DFT results

DFT (r2SCAN) gives Na$_3$TaO$_4$ (sodium orthotantalate) (P2/c) a B$_0$ of 79 GPa. DFT (r2SCAN) gives La$_2$Mg (I4/mmm) an atomic volume of 33.9 Å3/atom. r²SCAN+rVV10 predicts that LiScTe$_2$ (P-3m1) has a magnetic moment per atom of 0.00 μ_B/atom. r²SCAN+rVV10 gives HIn$_2$Li$_4$ (Cmmm) an E$_f$ of -0.34 eV/atom. hybrid DFT (HSE06) gives enargite-type copper(I) tetrathiophosphate a theoretical VBM–CBM gap of 2.24 eV. DFT (r2SCAN) gives BaCdLi$_2$Sb$_2$ (P3m1) an E$_f$ of -0.85 eV/atom. Experiment gives CaIrO3 (Cmcm) a volume of 11.31 Å³/atom (293 K, diffraction). r²SCAN+rVV10 gives post-perovskite calcium iridate an atomic volume of 11.2 Å3/atom. Experimentally, SnO2 (P42/mnm) has an electron mass of 0.3 m_e (density-of-states). DFT (r2SCAN) predicts that α-PbO2-type tin(IV) oxide (Pbcn) has a DOS effective mass of electrons m$_{de}$ of 0.21 m_0, an electron effective mass in the lightest direction of 0.21 m_0, a largest principal value of the conduction-band effective mass tensor of 0.22 m_0, an energy of the next band above the CBM at the same k-point, relative to the CBM of 4.92 eV, a hole DOS mass of 9.69 m_0 and a smallest principal effective mass of holes of 3.20 m_0. r²SCAN+rVV10 gives Ra2P2Se6 (P21/c) a magnetic moment per atom of 0.00 μ_B/atom. DFT-PBEsol gives F$_2$Nb$_4$O$_5$Rb$_2$ (I4/mmm) a density of 5.71 g/cm^3 and a total DOS at the Fermi energy of 0.18 per eV per atom. DFT (r2SCAN) predicts that CaGe$_2$Pd$_2$ (I4/mmm) has a density of 7.05 g/cm^3, a decomposition energy ΔE$_d$ (compound minus competing phases) of -34 meV atom⁻¹, a crystal binding energy relative to isolated atoms of 4.34 eV/atom and a total DOS at the Fermi energy of 0.50 per eV per atom. DFT-PBEsol predicts that CaP$_2$Ru$_2$ (I4/mmm) has an E$_f$ of -0.98 eV/atom. DFT (r2SCAN) gives Cd3(BO3)2 (Pnnm) a density of 5.83 g/cm^3, a decomposition energy ΔE$_d$ (compound minus competing phases) of -11 meV atom⁻¹ and a crystal binding energy relative to isolated atoms of 4.89 eV/atom. As measured, GeS2 (orthorhombic, Fdd2) has a density of 3.01 g/cm³. As measured, GeS2 (phase not stated) has a cohesive energy of 3.63 eV per atom (heats of formation). DFT (r2SCAN) predicts that GeS$_2$ (germanium disulphide) (I-42d) has a density of 3.13 g/cm^3, a decomposition energy ΔE$_d$ (compound minus competing phases) of 7 meV atom⁻¹ and a crystal binding energy relative to isolated atoms of 3.66 eV/atom. r²SCAN+rVV10 predicts that KNaSiF$_6$ (sodium potassium fluorosilicate) (F-43m) has a wavenumber of the lowest optical phonon at the Γ point of 70 cm^-1 and a highest Γ-point phonon frequency including LO–TO splitting of 816 cm^-1. r²SCAN+rVV10 gives B$_2$O$_7$Si$_2$ (P1) a density of 2.34 g/cm^3, a decomposition energy ΔE$_d$ (compound minus competing phases) of 51 meV atom⁻¹ and a crystal binding energy relative to isolated atoms of 6.62 eV/atom. PBEsol, from the Fermi surface gives AsSe$_3$Ta$_3$ (P6$_3$/m) an average plasma frequency ω$_p$ of 1.71 eV. hybrid DFT (HSE06) gives BiBrCl$_2$ (Cmcm) a theoretical VBM–CBM gap of 2.49 eV. DFT (r2SCAN) gives Al$_2$Au$_2$Sr (I4/mmm) a density of 8.19 g/cm^3, a decomposition energy ΔE$_d$ (compound minus competing phases) of 81 meV atom⁻¹ and a total DOS at the Fermi energy of 0.48 per eV per atom. r²SCAN, static, by perturbation theory predicts that Na10Be4Si4O17 (P-43m) has a static SHG d$_{max}$ (parallel polarizations) of 0.31 pm/V and a powder-averaged static SHG coefficient of 0.22 pm/V. DFT (r2SCAN) gives HfGe (Cmcm) a density of 11.50 g/cm^3, a decomposition energy ΔE$_d$ (compound minus competing phases) of 22 meV atom⁻¹ and a total DOS at the Fermi energy of 0.31 per eV per atom. DFT (r2SCAN) predicts that CuLa (Cmcm) has an E$_f$ of -0.15 eV/atom. hybrid DFT (HSE06) predicts that half-Heusler CdLiSb has a theoretical lowest direct bandgap of 0.98 eV. DFT (r2SCAN) predicts that ZnSiP$_2$ (zinc silicon diphosphide) (P-4m2) has an atomic volume of 18.9 Å3/atom. hybrid DFT (HSE06) gives LuS$_2$Tl (R-3m) a theoretical lowest direct bandgap of 3.20 eV. DFT (r2SCAN) gives Ca$_2$Pd$_2$Si (Fdd2) an rms Fermi velocity of 3.44 10⁵ m/s. DFT (r2SCAN) gives AlSiYb (I4$_1$md) an atomic volume of 20.6 Å3/atom. DFT (r2SCAN) gives H$_4$RhSc (Cmcm) an atomic volume of 8.2 Å3/atom. r²SCAN, from the optical spectrum predicts that SbTeY (P4/nmm) has an intraband plasma frequency of 4.12 eV. DFT (r2SCAN) predicts that K2IrH6 (Fm-3m) has a maximum local moment m$_{max}$ of 0.42 μB, a saturation magnetic polarisation J$_s$ of 0.00 T and an E(lowest non-FM order) − E(FM) of -259.6 meV per magnetic atom. r²SCAN+rVV10 gives Cs$_2$Cu$_3$InS$_4$ (C222) an atomic volume of 22.6 Å3/atom. r²SCAN with independent particles and G0W0's gap, at long wavelengths predicts that Ba$_3$Ge$_2$O$_4$Te$_3$ (R3m) has a zero-frequency birefringence at the independent-particle level of 0.110 and a long-wavelength refractive index (IPA) of 2.13.